Computed values

When the (010) surface of Ba2ZnPN [C2/m] is calculated with r²SCAN+rVV10, the surface energy is 0.51 J/m2.

We ran VASP (LDA) on Si displaced from its lattice site in GaAs at +1.5% strain and found that its displacement threshold is 7.88 eV, its barrier against return is 0.585 eV and its pair's relaxation volume is 2.98 Å³.

We ran HSE on Li₃TaTe₄ [P-43m, no. 215] and found that its calculated band gap is 2.43 eV.

When Hg₂GaTaO₆ [R-3, no. 148] is calculated with r²SCAN+rVV10, the volume is 11.6 Å³/atom.

When the (110) InP substrate covered with 2 atomic planes of MgS followed by Ti is calculated with our DFT code (r²SCAN), the electron barrier is 0.367 eV.

When Tl₂Cu₂ThSe₄ [C2/m, no. 12] is calculated with r²SCAN+rVV10, the volume is 25.3 Å³/atom.

When BiScGeTe₄ [P2₁/m, no. 11] is calculated with r²SCAN+rVV10, the exfoliation energy is 28.9 meV/Å² and the exfoliation energy without the dispersion term is 13.1 meV/Å².

When Gd₂Ni [P6₃/mmc, no. 194] is calculated with r²SCAN, the formation energy is -0.04 eV/atom.

When the (111) surface of LiYPtSb [F-43m, no. 216] is calculated with r²SCAN, the surface energy is 0.31 J/m2.

When Br|Si2|Br with 12×10¹² electrons per cm² is calculated with VASP (PBE, rigid bands), the Stark shift of the gap is -8 meV and the capacitance-equivalent thickness is 1.42 nm.

When beta-lithium phosphate is calculated with r²SCAN+rVV10, with faces that PET-OMat relaxed and DFT didn't, the formation energy of a 5 nm particle, from slabs that a learned potential alone relaxed is -2.573 eV per atom.

We ran r²SCAN+rVV10 on Cs₂Ag₃TeBr₃ [Pmm2, no. 25] and found that its density is 5.39 g/cm³, its energy above competing phases is 77 meV/atom and its cohesive energy is 2.97 eV/atom.

When LiZn₂AlSe₄ [I-4, no. 82] is calculated with r²SCAN, the density is 4.39 g/cm³, the energy above competing phases is 13 meV/atom and the cohesive energy is 3.32 eV/atom.

When MgSn₂O₅ [Cmcm, no. 63] is calculated with HSE, the calculated band gap is 3.65 eV.

We ran HSE06+D3 on monoclinic gallium telluride and found that its net magnetic moment is 0.00 μB/atom.

When Gd₃Ni₂ [C2/m, no. 12] is calculated with r²SCAN, the net magnetic moment is 4.61 μB/atom. Experimentally, it has a net moment of 4.2 μB/atom (at 5 K, by magnetisation, on a polycrystal).

We ran r²SCAN on ThCuZnGe₂ [I-4m2, no. 119] and found that its formation energy is -0.43 eV/atom.

We ran r²SCAN+rVV10 on Cs₂PdBr₄F₂ [I4/mmm, no. 139] and found that its net magnetic moment is 0.00 μB/atom.

When Mg₂Rh [I4/mmm, no. 139] is calculated with r²SCAN, the formation energy is -0.44 eV/atom.

When HgCd₂F₆ [I4/mmm, no. 139] is calculated with r²SCAN+rVV10 (remark: or more), the hole mass in the heaviest direction is 50 mₑ.

We ran r²SCAN on the (01-11) surface of Sc2O2Se [P-3m1] and found that its ionisation energy by the slab's functional is 5.03 eV and its electron affinity by the slab's functional is 3.60 eV.

When GaP grown in a hydrogen ambient (10^0 bar, 845 °C, anion share 0.75) with Zn at a doping level of 10^16.95 cm⁻³ and given a post-growth anneal at 550 °C is calculated with our DFT code (r²SCAN), the log10 of the holes per cm³ is 16.93, the acceptor level is 0.0431 eV and the supersaturation is -1.19 eV.

We ran r²SCAN+D4 on niobium oxide dibromide [C2, no. 5] and found that its calculated band gap is 1.10 eV.

When Tm₂BC₂ [I4/mmm, no. 139] is calculated with r²SCAN (remark: 4f moments left out), the net magnetic moment is 0.00 μB/atom.